Computed values

Calculations on SnSi9 (space group R3m, no. 160) with r²SCAN+rVV10 (remark: doubtful: it includes the strain energy of another functional's geometry) yield an E_f of 0.07 eV atom⁻¹. With AM05, we obtain for Rb2InScSe4 (space group I-42m, no. 121) an E_f of -1.27 eV atom⁻¹. With SCAN, we obtain for CdCu5 (space group P6/mmm, no. 191) an E_f of 0.08 eV atom⁻¹. Calculations on ZnCdIn4O8 (space group F-43m, no. 216) with PBE+D3(BJ) (remark: doubtful: it includes the strain energy of another functional's geometry) yield an E_f of -1.53 eV atom⁻¹. When FePt3 (Pm-3m) is measured, the formation enthalpy is -82.78 kJ/mol, or -0.2145 eV/atom (high-temperature direct synthesis calorimetry). With MACE-MPA-0 (machine-learned potential), we obtain for FePt3 (space group P4/mmm, no. 123) an E_f of -0.21 eV atom⁻¹. Calculations on strontium aluminum tantalate (space group P4/mmm, no. 123) with PW91 yield an E_f of -3.17 eV atom⁻¹. Calculations on Mn3Co3Ni2N2 (space group P4mm) with PBEsol yield an E_f of -0.12 eV atom⁻¹. Calculations on WMo2TaSe8 (space group P-6m2) with LDA (remark: doubtful: it includes the strain energy of another functional's geometry) yield an E_f of -0.70 eV atom⁻¹. With LDA, we obtain for Sr2PbTiO6 (space group P4/mmm, no. 123) an E_f of -2.72 eV atom⁻¹. With PBE+D3, we obtain for CaMgF4 (space group Cmc21, no. 36) an E_f of -3.85 eV atom⁻¹. With PET-OMAD-S+D3(BJ) (machine-learned potential), we obtain for γ-silver sulfoiodide an E_f of -0.16 eV atom⁻¹. With LAK, we obtain for Hg2SSe (space group R-3m, no. 166) (remark: doubtful: it includes the strain energy of another functional's geometry) an E_f of 0.17 eV atom⁻¹. Calculations on TiSiC2 (space group P63mc, no. 186) with PBEsol yield an E_f of -0.11 eV atom⁻¹. With SevenNet-l3i5 (machine-learned potential), we obtain for PbZnSSe (space group R3m, no. 160) (remark: doubtful: it relaxed to a cell whose proportions differ from the given one's by over 8%) an E_f of -0.50 eV atom⁻¹. With PET-MAD-S 1.6 (machine-learned potential), we obtain for InGaAl2P3As (space group Amm2, no. 38) (Amm2 order with 50% unlike pairs) an E_f of -0.55 eV atom⁻¹. Calculations on Ba3ReH7 (space group P63/mmc, no. 194) with r2SCAN (remark: doubtful: it includes the strain energy of another functional's geometry) yield an E_f of -0.45 eV atom⁻¹. Calculations on RhCoCuNi (space group C2, no. 5) with PBE yield an E_f of 0.09 eV atom⁻¹. Calculations on Au2PdIn (space group Pmmm, no. 47) with PBE yield an E_f of -0.28 eV atom⁻¹. Calculations on RuRhAl (space group P3m1) with MACE-MPA-0 (machine-learned potential) yield an E_f of -0.33 eV atom⁻¹. Calculations on HgMg3S3Se (space group P3m1, no. 156) with PBE yield an E_f of -1.06 eV atom⁻¹. Calculations on GdYAs2 (space group R-3m, no. 166) with PET-OMat-S (machine-learned potential) yield an E_f of -1.55 eV atom⁻¹. Calculations on ZrVS4 (space group P-3m1) with LDA (remark: doubtful: it includes the strain energy of another functional's geometry) yield an E_f of -1.28 eV atom⁻¹. With revPBE, we obtain for Mo2V2S7Se (space group Pm, no. 6) (remark: doubtful: it includes the strain energy of another functional's geometry) an E_f of -0.73 eV atom⁻¹. Calculations on SnGe3SeTe3 (space group Cm, no. 8) with SevenNet-0 (machine-learned potential) yield an E_f of -0.19 eV atom⁻¹.